Crystal & Space group & Method & Volume [Å³ per atom] & experimental value \\
\hline
tetragonal LaPt$_3$As & P4/nmm, No. 129 & DFT (r2SCAN) & 19 & - \\
SrZnSi2N4 & P-62c & DFT (r2SCAN) & 13 & - \\
La2Rh5B4 & Fmmm & DFT (r2SCAN) & 14 & volume = 14.17 Å³/atom (diffraction) \\
trigonal SrTa$_2$O$_6$ & P$\bar{3}$1m, No. 162 & DFT (r2SCAN) & 14 & SrTa2O6 (Pnma): volume = 13.12 Å³/atom (diffraction) \\
trigonal GeSbI$_2$ & P$\bar{3}$m1, No. 164 & r2SCAN+rVV10 & 35 & - \\
orthorhombic AgZn$_2$GaTe$_4$ & Pmn2$_1$, No. 31 & DFT (r2SCAN) & 30 & - \\
monoclinic Al(CO$_3$)(OH) & Cc, No. 9 & hybrid DFT (HSE06) & 11 & - \\
Cr2RhPt5 & I4/mmm & DFT (PBE) & 15 & - \\
monoclinic Ag$_3$FeCl$_6$ & C2/m, No. 12 & r2SCAN+rVV10 & 22 & - \\
triclinic ZnGe$_2$P$_2$ & P1, No. 1 & DFT (r2SCAN) & 20 & - \\
PdOsCl6 & R3 & DFT (r2SCAN) & 25 & - \\
tetragonal LiAg$_2$VS$_4$ & P$\bar{4}$2m, No. 111 & DFT (r2SCAN) & 22 & - \\
rhombohedral NiAlF$_6$ & R$\bar{3}$, No. 148 & r2SCAN+U & 11 & - \\
HfOSe & R-3m & r2SCAN+rVV10 & 18 & - \\
rhombohedral K$_3$Ag$_3$As$_2$ & R$\bar{3}$m, No. 166 & hybrid DFT (HSE06) & 29 & volume = 27.64 Å³/atom (diffraction) \\
Sr2AgSb & Fm-3m & r2SCAN+rVV10 & 31 & - \\
cubic Hf$_3$ZrBN$_3$ & Pm$\bar{3}$m, No. 221 & DFT (r2SCAN) & 12 & - \\
monoclinic TlGa$_4$As$_2$P$_3$ & C2, No. 5 & r2SCAN+rVV10 & 22 & - \\
tetragonal ErZnAsO & P4/nmm, No. 129 & DFT (r2SCAN) & 17 & - \\
rhombohedral Co$_5$Pd & R32, No. 155 & DFT (r2SCAN) & 12 & - \\
tetragonal Be$_2$PdS$_3$ & P$\bar{4}$m2, No. 115 & DFT (r2SCAN) & 16 & - \\
triclinic Cs$_4$CuO$_4$ & P$\bar{1}$, No. 2 & DFT (r2SCAN) & 25 & - \\
triclinic BeVAsO$_6$ & P1, No. 1 & DFT (r2SCAN) & 17 & - \\
MgHfO3 & R-3 & DFT (PBE) & 12 & - \\